First-principles data

HoCoIn5 in P4/mmm by PBEsol, at 300 K with vibrations -> PBEsol volume at 300 K including vibrational effects 21.57 A^3/atom; vs measured: volume 21.89 Å³/atom (diffraction)
GaLiS2 in I-42d, #122 by HSE -> calculated direct band gap 4.22 eV; vs measured: GaLiS2 (Pna21): band gap 4.15 eV
B6RhRu3 in P3m1, #156 by LDA -> absorption length at 30.4 nm (TDDFT) 21.1 nm, absorption length at 58.4 nm (TDDFT) 5.1 nm, TDDFT reflectance at 30.4 nm 1.43 %, TDDFT reflectance at 58.4 nm 35.5 %
TaTc in Pm-3m, #221 by r²SCAN -> ρ 14.52 g/cm^3, ΔE vs. competing phases -181 meV per atom, cohesive energy 7.69 eV/atom, electronic density of states at the Fermi level N(E_F) 0.21 per eV per atom